Formula	Space group	Case	Method	Remark	Result	observed
strontium palladium gold silicide (SrPdAuSi₂)	I-4m2	+2.4% uniaxial strain parallel to [110]	PBEsol	-	DOS within ~0.2 eV of E_F 0.439 states/eV per atom; E_strain 2.409 meV per atom; tension-positive uniaxial stress 1.772 GPa	-
ordered Cs₀.₅Rb₀.₅NaSe	P4mm	-	PBEsol	without LO-TO splitting	highest Γ-point phonon frequency 193 1/cm	-
Mn-Ga compound MnGa	Cmcm	under +3.6% shear between [100] and [010]	HISS	without LO-TO splitting	highest Γ-point phonon frequency 222 1/cm	-
molybdenum gallium carbide (Mo₂Ga₂C)	P6₃/mmc	-	PBEsol	-	intrinsic resistivity at 300 K 24.2 μΩ-cm	resistivity 52.5 μΩ cm (polycrystal, 295 K)
Sr₆AsN	C2/m	-	PBEsol	-	DOS within ~0.2 eV of E_F 0.824 states/eV per atom	-
SrCaIr2Fe2Si4	C222	-	r²SCAN	-	calculated density 7.354 g cm⁻³; mean nearest-neighbor separation 2.500 Å; unit cell dimension a 5.748 Å; b 10.06 Å; lattice parameter c 5.750 Å; mean first-shell distance at the Si site 2.375 Å	-
Nb5Mo3	P4/mmm	at 4.5 GPa	r²SCAN	without LO-TO splitting	highest Γ-point phonon frequency 260 1/cm	-
Sr2Au2ZnSi5	Amm2	-1% uniaxial strain along [100]	r²SCAN	-	calculated band gap E_g 0.00 eV	-
Pd-Ni-Cu-In compound PdNiCuIn	I-4m2	-	rMS-RPBEl	-	calculated band gap E_g 0.00 eV	-
hafnium scandium titanium arsenide (Hf₃ScTi₄As₄)	I4mm	-	MACE-MPA-0 (machine-learned potential)	without LO-TO splitting	highest Γ-point phonon frequency 293 1/cm	-
HgTl2PbCl4	C2/m	-1% biaxial strain in the (100) plane	PBEsol	-	lowest optical-branch frequency at the BZ center (negative for an imaginary mode) 17.52 1/cm; relative permittivity ε_r (electronic contribution, averaged over directions) 5.482; static refractive index n(0) averaged over directions 2.341	-
lead lanthanum niobium oxide (Pb₂LaNbO₆)	I4/m	fixed Ba₂LaNbO₆ cell	HSE06	-	calculated band gap E_g 2.65 eV	-
Ti-Nb-Co compound Ti₄NbCo	P4/mmm	under +6.75% shear between [001] and [100]	r²SCAN	doubtful: two programs disagree under PBEsol	largest atomic spin magnetic moment 1.183 Bohr magnetons	-
titanium niobium phosphide (TiNbP₂)	P-3m1	-	optB88-vdW	without LO-TO splitting	highest Γ-point phonon frequency 379 1/cm	-
α-germanium telluride	R3m	under +3.6% shear between [11-20] and [1-100]	PBEsol	-	E_strain 4.532 meV per atom; shear stress τ 1.533 GPa	-
Rb₂BiSbO₄	C2	+3% strain along [100], no Poisson relaxation	RS-DDH+SOC	-	calculated lowest direct band-gap energy E_dir 3.848 eV	-
L12 Al₃Y	-	-	r²SCAN	without LO-TO splitting	highest Γ-point phonon frequency 302 1/cm	-
Pt₃Se₂S₆	P1	-	r²SCAN	-	DOS within ~0.4 eV of E_F 0.431 states/eV per atom; highest Γ-point phonon frequency of the simulation cell 402.8 1/cm	-
D019 WCo₃	-	biaxial ε_∥ = -3%, (10-10) plane	PBEsol+SOC	-	calculated band gap E_g 0.00 eV	-
Cd₃Ga₃Bi₃SeS₂	Cm	-	r²SCAN	-	formation energy per atom -0.39 eV per atom	-
potassium copper telluride (KCuTe)	Cmcm	-	r²SCAN	-	calculated band gap E_g 1.88 eV	-
Zn5S4Te	R3m	-	MACE-MPA-0+D3(BJ) (machine-learned potential)	without LO-TO splitting	highest Γ-point phonon frequency 341 1/cm	-
iron(III) selenide	R-3c	-	PBEsol+DMFT	-	largest local d moment surviving at long times in the paramagnet 0.460 Bohr magnetons; largest instantaneous d-electron local moment 1.744 Bohr magnetons; m*/m_band 1.543	-
calcium zirconium hydride (CaZrH₆)	Fm-3m	-	GLLB-SC	-	hole eff. mass (directional harmonic avg.) 1.226 m_0	-